Computed values

crystal; space group; system; expt.; theory; theoretical minimum direct band gap [eV]
cubic InP; F4̄3m; -; band gap = 1.35 eV (cubic (-43m)); GW (G0W0 from PBE); 1.281
Li₂BiSbO₆; R3; -; -; HSE06@PBE; 3.421
MgGeN₂; P3m1; biaxial ε_∥ = -1.5%, (0001) plane; MgGeN2 (Pna21): band gap = 4.28 eV (film, optical transmittance); MS2; 0.484
ordered SrI₀.₂₅Br₁.₇₅; Cm; -; -; DFT (PBEsol); 3.970
ordered Sc₀.₅In₀.₅N; Cm; -; -; hybrid DFT (HSE06); 2.051
RbPb2I5; I4/mcm; -; -; hybrid DFT (HSE06); 2.708
ordered In₀.₇₅Ga₀.₂₅Te; I422; -; -; HSEsol; 0.516
W₂Mo₂S₇Se; Pm; biaxial ε_∥ = -2.4%, (001) plane; -; r2SCAN+D3(BJ); 1.439
M'-type YTaO₄; -; uniaxial [010] strain of +1%, laterally clamped; unstrained YTaO4 (C2/c): optical gap = 5.0 eV (single crystal, absorption edge from Tauc plots of polarized transmittance); DFT (PBE); 4.387
Hf₂SeSCl₄; P4/mmm; -; -; rev-vdW-DF2; 0.805
Ge₂OF₂; C2/m; -; -; HSE06@PBE; 4.300
lead iron tin oxide PbFe₂SnO₆; R3; under uniaxial strain of -0.8% in the [0001] direction; -; DFT (PBEsol); 0.405